Simulation summary

At the DFT-LDA level, a two-dimensional crystal of ordered W0.5Mo0.5Se2 (uniaxially strained by +2.4% along a shortest lattice vector) shows a calculated band gap Eg of 1.48 eV.
At the r²SCAN level, WPt3 (I4/mmm, tetragonal) (-2.25% (001) biaxial strain) shows a frequency of the lowest Γ-point optical mode (negative values denote imaginary frequencies) of 110.9 cm⁻¹.
In experiments on unstrained AlSb (zincblende, F-43m), the smallest direct gap is 2.22 eV (298 K, electroreflectance). According to GW (G₀W₀@PBE), AlSb (F-43m) (-4.5% biaxial strain in the (001) plane) has a calculated min. direct gap of 2.550 eV.
At the HSEsol level, Ba2SnO4 (Pnma) (at 6 GPa) shows a calculated min. direct gap of 4.472 eV.
According to r²SCAN, Y2Sc5N7 (R-3m, rhombohedral) (-2.25% (0001) biaxial strain) has a calculated band gap Eg of 0.24 eV.
According to WC, LiNaTa2O6 (R3) (remark: doubtful) has a me* of 0.84 m₀.
At the DFT-LDA level, InGaPAs (P-4m2, tetragonal) shows a harmonic average of the effective mass of holes over crystal directions of 0.067 m₀.
Experimentally, TbMnO3 (Pnma) has a volume of 11.49 Å³/atom (diffraction). According to PBE+U, orthorhombic terbium manganite has a volume per atom of 11.8 Å^3/atom.
According to DFT-LDA, ordered Ga0.5Al0.5N (P3m1, trigonal) has a structural energy difference relative to the Pmn21 form of 2.54 meV/atom.
At the GGA-PBE level, delafossite AgAlO2 (R-3m) shows a calculated min. direct gap of 2.930 eV.
At the GGA-PBE level, L10 CoPt (remark: without LO-TO splitting) shows an ω_max(Γ) of 207 cm⁻¹.
According to PET-OMat-S (machine-learned potential), KBiGe2P4 (I-4) (remark: without LO-TO splitting) has an ω_max(Γ) of 378 cm⁻¹.
At the MACE-MPA-0 (machine-learned potential) level, NaAg4Br5 (C2/m, monoclinic) (+1.6% (001) biaxial strain) shows a volume per atom of 25.9 Å^3/atom.
According to GGA-PBEsol, ordered Sc0.75In0.25N (R-3m, rhombohedral) (-2% (0001) biaxial strain) has a me* of 0.39 m₀.
At the GFN1-xTB (tight binding) level, AlB5N4P2 (Amm2) (remark: without LO-TO splitting) shows an ω_max(Γ) of 1341 cm⁻¹.
According to GGA-PBE, W4GaS8 (F-43m) (+1.5% biaxial strain in the (001) plane, other dimensions held) (remark: doubtful: the average over energy may be far from the value at the Fermi level itself, and can even change the other way) has a DOS within ~0.4 eV of EF of 0.378 states/eV per atom.